Computed values

Task: estimate the HISS result for Cu substituting for Bi in Bi4Si3O12 (I-43d) (1 in 8).
Answer: calculated widest gap near the Fermi level 4.434 eV, calculated gap between filled and empty levels 1.460 eV, net spin moment of the cell 2 μB and largest spin moment on one atom 1.011 μB
Experiment gives undoped Bi4Si3O12 (I-43d) an optical gap of 4.35 eV (single crystal, transmission cut-off wavelength).

Task: estimate the HSE result for a Si-for-O substitution in rh-In2O3 (on 1 of 18 sublattice sites).
Answer: calculated widest gap near the Fermi level 0.833 eV and calculated gap between filled and empty levels 0.833 eV
Measurements on undoped In2O3 (corundum type, R-3c) find a band gap of 3.0 eV (approximate).

Task: estimate the GGA-PBEsol result for a neutral F vacancy in Cs2TeO2F4 (C2/m) (36-atom cell) (remark: doubtful).
Answer: calculated widest gap near the Fermi level 1.241 eV

Q: What does r²SCAN+rVV10 give for a Ga-for-Ge substitution in rhombohedral CaB2GeO6 (R-3, #148) (on 1 of 4 sublattice sites)?
A: The calculated widest gap near the Fermi level is 5.409 eV and the calculated gap between filled and empty levels is 0.000 eV.

Q: What does HSE give for a Cl-for-Se substitution (site 3 of 8) in monoclinic ordered Hg0.125Zn0.875Se (Pm, #6) (on 1 of 16 sublattice sites)?
A: The calculated widest gap near the Fermi level is 1.361 eV and the calculated gap between filled and empty levels is 0.000 eV.

Task: estimate the PBEsol+D3(BJ) result for a neutral missing As atom (site 1 of 2) in monoclinic Ga6AlP5As2 (Cm, #8) (42-atom supercell).
Answer: calculated widest gap near the Fermi level 0.778 eV and calculated gap between filled and empty levels 0.000 eV

Q: What does HSE give for a Rh-for-Ti substitution in cubic TiS2 (on 1 of 16 sublattice sites)?
A: The calculated widest gap near the Fermi level is 0.369 eV and the calculated gap between filled and empty levels is 0.000 eV.
In experiments on undoped TiS2 (C6 (CdI2 type), P-3m1), the optical gap is 0.7 eV (298 K, near-stoichiometric, slightly Ti-rich).

Q: What does r²SCAN+D3(BJ) give for a Te-for-I substitution in rhombohedral CaI2 (R-3m, #166) (on 1 of 24 sublattice sites)?
A: The calculated widest gap near the Fermi level is 2.740 eV and the calculated gap between filled and empty levels is 0.806 eV.
In the lab, undoped CaI2 (P-3m1) shows a band gap of 6.0 eV.

Q: What does mBEEF give for triclinic Y2Sc12In2SiN15 (P-1, #2)?
A: The calculated widest gap near the Fermi level is 0.242 eV and the calculated gap between filled and empty levels is 0.000 eV.

Q: What does TASK give for cubic BeZn3S4 (P-43m, #215)?
A: The calculated widest gap near the Fermi level is 4.559 eV and the calculated gap between filled and empty levels is 4.559 eV.

Task: estimate the r²SCAN+D3(BJ)+SOC result for chalcostibite CuSbS2 (Pnma).
Answer: calculated widest gap near the Fermi level 0.930 eV and calculated gap between filled and empty levels 0.930 eV
In the lab, it shows a band gap of 1.5 eV.

Task: estimate the HSE result for a neutral Sn antisite on the Hf site in tetragonal HfSnO4 (P-421m, #113) (24-atom supercell).
Answer: calculated widest gap near the Fermi level 3.950 eV and calculated gap between filled and empty levels 3.950 eV